Simulation summary

- Bi2Mo2O9 [P21/c]: PBE+U lattice constant a 12.036 Å, lattice constant b 10.994 Å, lattice constant c 17.093 Å, cell angle β 134.50 degrees
- Li2Mo2O11Se2 [Pmn21]: r²SCAN lattice constant a 8.291 Å, lattice constant b 16.699 Å, lattice constant c 19.269 Å
- SnCu2S3 [Cc]: r²SCAN lattice constant a 6.642 Å, lattice constant b 11.502 Å, lattice constant c 6.665 Å, cell angle β 109.64 degrees; vs observed: a = 6.653, b = 11.537, c = 6.665 Å (single crystal, single-crystal X-ray diffraction, on the paper's own axes)
- CdCs2Ge3S8 [P212121]: MS2 lattice constant a 7.502 Å, lattice constant b 13.376 Å, lattice constant c 17.144 Å; vs observed: a = 7.419, b = 12.51, c = 17.084 Å (293 K, diffraction, on the paper's own axes)
- tetragonal zircon VBiO4: RPBE lattice constant a 7.491 Å, lattice constant c 6.506 Å; vs observed: a = 7.303 Å (dreyerite, zircon type, single crystal, X-ray diffraction)
- Zn2Mo3O8 [P63mc]: AM05 lattice constant a 5.743 Å, lattice constant c 9.948 Å; vs observed: a = 5.759, c = 9.903 Å (diffraction)
- CuAl2-type NiZr2: optB86b-vdW lattice constant a 6.455 Å, lattice constant c 5.174 Å; vs observed: a = 6.487, c = 5.266 Å (diffraction)
- cubic SrF2 [Fm-3m]: HSE06 lattice constant a 5.811 Å; vs observed: a = 5.8 Å (300 K)
- rutile (TiO2): r²SCAN0 lattice constant a 4.557 Å, lattice constant c 2.940 Å; vs observed: a = 4.59, c = 2.96 Å (powder, X-ray diffraction)
- KIn(TeO3)2 [Pnma]: MS2 lattice constant a 13.345 Å, lattice constant b 5.847 Å, lattice constant c 8.309 Å; vs observed: a = 13.304, b = 5.834, c = 8.251 Å (298 K, diffraction, on the paper's own axes)
- bowieite (Rh2S3): AM05 lattice constant a 8.408 Å, lattice constant b 5.955 Å, lattice constant c 6.090 Å; vs observed: a = 8.462, b = 5.985, c = 6.138 Å (diffraction, on the paper's own axes)
- MnLiPO4 [Pnma]: revPBE lattice constant a 10.658 Å, lattice constant b 6.220 Å, lattice constant c 4.836 Å; vs observed: a = 10.46, b = 6.1, c = 4.744 Å (diffraction, on the paper's own axes)
- B11 TiAg [P4/nmm]: LDA lattice constant a 2.838 Å, lattice constant c 7.951 Å; vs observed: a = 2.903 Å
- InKS2 [C2/c]: r²SCAN+D4 lattice constant a 11.028 Å, lattice constant b 11.026 Å, lattice constant c 15.017 Å, cell angle β 101.40 degrees
- Na2O [Fm-3m]: HSE06 lattice constant a 5.519 Å; vs observed: a = 5.56 Å (fcc, 298 K)
- NaCl-type CaTe: HSEsol lattice constant a 6.319 Å; vs observed: a = 6.34 Å (rock-salt, 298 K)
- scheelite HfGeO4: PBE+D3 lattice constant a 4.879 Å, lattice constant c 10.561 Å; vs observed: a = 4.849 Å (scheelite, X-ray diffraction)
- Heusler TiCo2Si: vdW-DF-cx lattice constant a 5.696 Å; vs observed: a = 5.733 Å (L2_1 Heusler, 300 K)
- PbCl2-type SnCl2: HSE06+D3 lattice constant a 7.735 Å, lattice constant b 4.331 Å, lattice constant c 9.193 Å; vs observed: a = 7.793, b = 4.43, c = 9.207 Å (diffraction, on the paper's own axes)
- rock-salt EuSe: HSEsol lattice constant a 6.122 Å; vs observed: a = 6.2 Å
- MnCsBr3 [P63/mmc]: PBE+D3 lattice constant a 7.620 Å, lattice constant c 6.381 Å; vs observed: a = 7.618 Å (CsNiCl3 type)
- rock-salt AgBr [Fm-3m]: PBE0 lattice constant a 5.827 Å; vs observed: a = 5.77 Å (sodium chloride structure, 298 K)
- skutterudite CoAs3: BLYP lattice constant a 8.446 Å; vs observed: a = 8.206 Å (skutterudite, 298 K)
- scacchite (MnCl2) [R-3m]: HSE06 lattice constant a 3.715 Å, lattice constant c 19.895 Å; vs observed: a = 3.686 Å (CdCl2 type)
- SnNb2C MAX phase: r²SCAN lattice constant a 3.265 Å, lattice constant c 13.789 Å; vs observed: a = 3.24, c = 13.8 Å (MAX phase)
- cuprostibite (Cu2Sb): r²SCAN+D4 lattice constant a 3.974 Å, lattice constant c 6.036 Å; vs observed: a = 4, c = 6.092 Å (tetragonal)
- SnMgSrSe4 [Fdd2]: LDA lattice constant a 21.302 Å, lattice constant b 21.534 Å, lattice constant c 13.188 Å; vs observed: a = 21.76, b = 21.858, c = 13.406 Å (293 K, diffraction, on the paper's own axes)
- haydeeite (Cu3MgO6H6Cl2): PBEsol lattice constant a 6.205 Å, lattice constant c 5.698 Å; vs observed: a = 6.273, c = 5.747 Å (293 K, diffraction)
- 2H-ZnS: AM05 lattice constant a 3.794 Å, lattice constant c 6.217 Å; vs observed: a = 3.81, c = 6.24 Å (wurtzite 2H)
- Heusler SnZrNi2: revPBE+D3 lattice constant a 6.211 Å; vs observed: a = 6.276 Å (diffraction)
- NbBr5 [P-1]: vdW-DF3-opt2 lattice constant a 6.443 Å, lattice constant b 7.019 Å, lattice constant c 9.557 Å, cell angle α 108.88 degrees, cell angle β 90.82 degrees, cell angle γ 116.27 degrees
- Cs2W3O9(TeO3) [P63]: HSE06 lattice constant a 7.324 Å, lattice constant c 12.792 Å; vs observed: a = 7.328, c = 12.408 Å (296 K, diffraction)